First-principles data

formula  space group  system  functional  result  measured
Hf<sub>5</sub>Al<sub>3</sub>N  P6<sub>3</sub>/mcm, hexagonal  temperature: 300  self-consistent phonons (a learned potential corrected by r2SCAN, on DFT's structure as the potential relaxed it when warm)  lowest static phonon frequency in the supercell at 300 K (SCPH, r2SCAN-corrected potential) 19 cm^-1; static-limit frequency of the lowest-lying mode that doubles the unit cell, from SCPH at 300 K with a machine-learned potential corrected to the r2SCAN level 24 cm^-1; lowest static optical phonon frequency at Γ (SCPH, r²SCAN-corrected potential, 300 K) 19 cm^-1; anharmonicity measure σ including zero-point motion at 300 K from SCPH with an r2SCAN-corrected potential 0.18; SCPH atomic volume at 300 K using an r2SCAN-corrected potential 17.77 Å³ per atom; vibrational free energy at 300 K from SCPH with an r2SCAN-corrected potential -10.2 meV atom⁻¹  -
tetragonal perovskite SrSnO<sub>3</sub>  -  temperature: 300  self-consistent phonons (a learned potential corrected by r2SCAN, on DFT's structure as the potential relaxed it when warm)  lowest static phonon frequency in the supercell at 300 K (SCPH, r2SCAN-corrected potential) -47 cm^-1; static-limit frequency of the lowest-lying mode that doubles the unit cell, from SCPH at 300 K with a machine-learned potential corrected to the r2SCAN level -40 cm^-1; lowest static optical phonon frequency at Γ (SCPH, r²SCAN-corrected potential, 300 K) -47 cm^-1; anharmonicity measure σ including zero-point motion at 300 K from SCPH with an r2SCAN-corrected potential 0.23; SCPH atomic volume at 300 K using an r2SCAN-corrected potential 13.41 Å³ per atom; onset temperature of phonon stability (SCPH, ML potential corrected to r²SCAN) 1920 K  SrSnO3 (Pnma): volume = 13.13 Å³/atom (diffraction)
Hf<sub>3</sub>GeO<sub>8</sub>  I-42m, tetragonal  temperature: 300  self-consistent phonons (a learned potential corrected by r2SCAN, on DFT's structure as the potential relaxed it when warm)  lowest static phonon frequency in the supercell at 300 K (SCPH, r2SCAN-corrected potential) 32 cm^-1; static-limit frequency of the lowest-lying mode that doubles the unit cell, from SCPH at 300 K with a machine-learned potential corrected to the r2SCAN level 32 cm^-1; lowest static optical phonon frequency at Γ (SCPH, r²SCAN-corrected potential, 300 K) 88 cm^-1; anharmonicity measure σ including zero-point motion at 300 K from SCPH with an r2SCAN-corrected potential 0.19; SCPH atomic volume at 300 K using an r2SCAN-corrected potential 10.90 Å³ per atom; vibrational free energy at 300 K from SCPH with an r2SCAN-corrected potential 45.9 meV atom⁻¹  -